Task: estimate the DFT (r2SCAN) result for Y2ScBC3 [Cmcm].
Answer: net magnetization 0.00 μB per atom

Task: estimate the DFT (PBE) result for cubic CaSiO3 perovskite [Pm-3m].
Answer: volume 9.4 Å³ per atom
In the lab, CaSiO3 (P-1) shows a volume of 12.18 Å³/atom (diffraction).